First-principles data

RPBE gives B20 iron germanide a spin moment of Fe of 1.23 μB. Measurements on it find an ordered moment of 1 μB (for Fe).

r2SCANh gives FeSiO3 [Pbca] a spin moment of Fe of 3.48 μB.

BLYP gives orthorhombic yttrium orthoferrite [Pnma, #62] a spin moment of Fe of 3.54 μB.

revTPSS predicts that Bi2Fe4O9 [Pbam, #55] has a spin moment of Fe of 3.64 μB and a spin moment of O of 0.18 μB. As measured, Bi2Fe4O9 (Pbam) has an ordered moment of 3.52 μB (single crystal, for Fe, 15 K, single-crystal neutron diffraction).

LAK gives FeTe2O5Br [P21/c, #14] a spin moment of Fe of 3.92 μB. When it is measured, the ordered moment is 4.02 μB (single crystal, for Fe, amplitude of incommensurate modulated moment, combined 1.8 K and 5 K data, neutron diffraction).

vdW-DF2 gives ilmenite FeTiO3 [R-3] a spin moment of Fe of 3.32 μB. Experimentally, it has an ordered moment of 4 μB (for Fe, approximate, neutron diffraction).

rVV10 predicts that calcite-type iron borate has a spin moment of Fe of 3.67 μB. As measured, it has an ordered moment of 4.7 μB (for Fe, at 77 K).

r2SCANh predicts that chalcopyrite copper iron sulfide has a spin moment of Fe of 3.59 μB. When it is measured, the ordered moment is 3.57 μB (chalcopyrite, tetragonal, for Fe, 4.2 K, powder neutron diffraction).

r2SCANh predicts that Sr-122 (SrFe2As2) [I4/mmm, #139] has a spin moment of Fe of 3.14 μB. As measured, SrFe2As2 (I4/mmm) has an ordered moment of 0.94 μB (for Fe).

r2SCAN+U gives coulsonite (FeV2O4) a spin moment of Fe of 3.32 μB and a spin moment of V of 1.53 μB. Experimentally, it has an ordered moment of 0.85 μB (spinel, for V).

r2SCAN+rVV10 predicts that Fe4O5 [Cmcm, #63] has a spin moment of Fe of 3.62 μB and a spin moment of O of 0.18 μB.

HSEsol predicts that iron phosphorus trisulfide (FePS3) [C2/m, #12] has a spin moment of Fe of 3.52 μB. When it is measured, the ordered moment is 4.52 μB (monoclinic layered, single crystal, for Fe, 2 K, single-crystal neutron diffraction).

LAK gives delafossite cuprous ferrite [R-3m, #166] a spin moment of Fe of 3.96 μB. Experiment gives CuFeO2 (R-3m) an ordered moment of 4.4 μB (for Fe, by neutron diffraction).

vdW-DF-cx predicts that D03-ordered triiron aluminide has a spin moment of Fe of 2.38 μB. When it is measured, the ordered moment is 2.18 μB (for Fe, the larger of two Fe sites' moments).

r2SCAN0 predicts that barium hexaferrite (BaFe12O19) [P63/mmc, #194] has a spin moment of Fe of 4.07 μB and a spin moment of O of 0.38 μB. Experiment gives it an ordered moment of 4.27 μB (single crystal, for Fe, 4 K, single-crystal neutron diffraction).

LDA predicts that dysprosium orthoferrite (DyFeO3) [Pnma, #62] (remark: 4f moments left out) has a spin moment of Fe of 0.80 μB.

LAK predicts that PbO-type iron telluride has a spin moment of Fe of 3.26 μB. In experiments on it, the ordered moment is 2 μB (for Fe).

PBEsol gives iron pyroborate (Fe2B2O5) [P-1, #2] a spin moment of Fe of 3.33 μB.

vdW-DF3-opt2 predicts that iron disilicide (FeSi2) [Cmce, #64] has a spin moment of Fe of 0.00 μB.

OFR2 predicts that naquite (iron monosilicide) has a spin moment of Fe of 0.00 μB.

r2SCAN+D4 predicts that B2 iron monoaluminide has a spin moment of Fe of 2.21 μB. When it is measured, the ordered moment is 0 μB (for Fe).

r2SCAN+rVV10 predicts that terbium iron garnet (Tb3Fe5O12) [Ia-3d, #230] (remark: 4f moments left out) has a spin moment of Fe of 3.82 μB.

AM05 gives hercynite (iron aluminate) a spin moment of Fe of 3.12 μB.

vdW-DF-cx predicts that copper iron selenide (CuFeSe2) [P-42m, #111] has a spin moment of Fe of 2.63 μB.